First-principles data

DFT (PBEsol) predicts that NiMo2 in Fm-3m has an average DOS within approximately ±0.2 eV of the Fermi level of 1.264 states/eV per atom and a mean carrier speed at the Fermi energy of 3.597 10⁵ m/s.

DFT (PBEsol) gives hafnium phosphide (HfP) in Fm-3m an average DOS within approximately ±0.2 eV of the Fermi level of 0.409 states/eV per atom and a mean carrier speed at the Fermi energy of 8.883 10⁵ m/s.

PBE+U gives Sr2TiRuO6 in I4/m (-0.5% biaxial strain in the (100) plane) an average DOS within approximately ±0.2 eV of the Fermi level of 0.582 states/eV per atom.

DFT (PBE) gives Fe3Co2Pd in Cmmm (on the lattice of Fe3Co2Ni) an average DOS within approximately ±0.2 eV of the Fermi level of 0.953 states/eV per atom, a DOS spin polarization near E_F of -72.82 % and a maximum local spin moment of 2.837 μB.

DFT (LDA) predicts that CuFPPb in P4/mmm has an average DOS within approximately ±0.2 eV of the Fermi level of 0.206 states/eV per atom and a mean carrier speed at the Fermi energy of 10.26 10⁵ m/s.

DFT (PBE) gives MoSe6W in P4/mmm an average DOS within approximately ±0.2 eV of the Fermi level of 0.783 states/eV per atom.

DFT (PBEsol) gives lutetium monotelluride (LuTe) in P-6m2 an average DOS within approximately ±0.2 eV of the Fermi level of 0.967 states/eV per atom, a mean carrier speed at the Fermi energy of 3.864 10⁵ m/s and a relative energy (rocksalt phase = 0) of -43.33 meV per atom.

revPBE predicts that Mo in Im-3m has an average DOS within approximately ±0.2 eV of the Fermi level of 0.635 states/eV per atom, a mean carrier speed at the Fermi energy of 7.678 10⁵ m/s, an isotropic shear modulus μ (Hill approximation) of 118.6 GPa, a Hill-averaged Young's modulus of 309.2 GPa, a C11 of 462.2 GPa and a C12 of 163.1 GPa. Measurements on it find a shear modulus of 116 GPa (bcc), a Young's modulus of 320 GPa (fiber), a C11 of 460 GPa (single crystal, 293 K, ultrasonic) and a C12 of 176 GPa (single crystal, 293 K, ultrasonic).

DFT (LDA) predicts that C4Ta3Ti in Pmmm (+1.5% uniaxial strain along [010]) (remark: doubtful: the k-mesh, or the interpolation on it, may be too coarse) has an average DOS within approximately ±0.2 eV of the Fermi level of 0.321 states/eV per atom.

DFT (PBEsol) gives Li2F in P-3m1 (on the lattice of Ag2F) an average DOS within approximately ±0.2 eV of the Fermi level of 0.136 states/eV per atom, a C11 of 59.62 GPa, a C12 of 15.11 GPa, a C13 of -13.21 GPa, a C33 of 41.69 GPa and a C44 of -1.07 GPa.

WC predicts that Ag3Ni2In in P-6m2 (+2% biaxial strain in the (0001) plane) has an average DOS within approximately ±0.2 eV of the Fermi level of 0.618 states/eV per atom.

WC gives C5Hf3Nb2 in I4/mmm an average DOS within approximately ±0.2 eV of the Fermi level of 0.281 states/eV per atom.

DFT (PBEsol) predicts that famatinite-type AsCu3Se4 (+0.75% uniaxial strain along [001]) has an average DOS within approximately ±0.2 eV of the Fermi level of 0.330 states/eV per atom, an E(ε) − E(0) of 0.153 meV per atom and an applied uniaxial stress (σ > 0 for tension) of 0.315 GPa.

DFT (PBE) predicts that SeTeZr in P-6m2 (remark: doubtful) has an average DOS within approximately ±0.2 eV of the Fermi level of 0.406 states/eV per atom.

revPBE predicts that an atomically thin sheet of titanium diselenide (TiSe2) (+0.5% biaxial strain in its plane) has an average DOS within approximately ±0.2 eV of the Fermi level of 0.223 states/eV per atom, an E(ε) − E(0) of 0.479 meV per atom and an avg. in-plane σ_2D (tension > 0) of 0.416 N/m.

DFT (PBE) gives SnTa2CGe2 in I-4m2 an average DOS within approximately ±0.2 eV of the Fermi level of 0.608 states/eV per atom.

DFT (PBEsol) gives Cr4NbTa in F-43m (-1% biaxial strain in the (001) plane) an average DOS within approximately ±0.2 eV of the Fermi level of 1.024 states/eV per atom, an E(ε) − E(0) of 2.678 meV per atom and a mean biaxial stress (tension positive) of -3.149 GPa.

DFT (PBEsol) predicts that CHfTaW in P-6m2 has an average DOS within approximately ±0.2 eV of the Fermi level of 0.868 states/eV per atom.

DFT (LDA) predicts that Ga2Ni3Sb2 in C2/m has an average DOS within approximately ±0.2 eV of the Fermi level of 0.466 states/eV per atom.

DFT (r2SCAN) predicts that Ge3Si2C3 in P3m1 has an average DOS within approximately ±0.2 eV of the Fermi level of 0.247 states/eV per atom.

DFT (LDA) predicts that Al2C2Cr3Ti in P3m1 has an average DOS within approximately ±0.2 eV of the Fermi level of 0.604 states/eV per atom.

DFT (LDA) gives Ag2Al4MoNb in Pmm2 (-2.4% biaxial strain in the (100) plane) an average DOS within approximately ±0.2 eV of the Fermi level of 0.619 states/eV per atom.

BLYP predicts that Co5Pd in R32 (-2% uniaxial strain along [1-100]) has an average DOS within approximately ±0.2 eV of the Fermi level of 0.883 states/eV per atom, a DOS spin polarization near E_F of -68.77 % and a maximum local spin moment of 1.666 μB.

DFT (PBE) predicts that FeNi3 in R-3m has an average DOS within approximately ±0.2 eV of the Fermi level of 1.179 states/eV per atom, a mean carrier speed at the Fermi energy of 2.757 10⁵ m/s, a DOS spin polarization near E_F of -66.79 % and a maximum local spin moment of 2.466 μB. When FeNi3 (Pm-3m) is measured, the ordered moment is 2.75 μB (for Fe, neutron diffraction).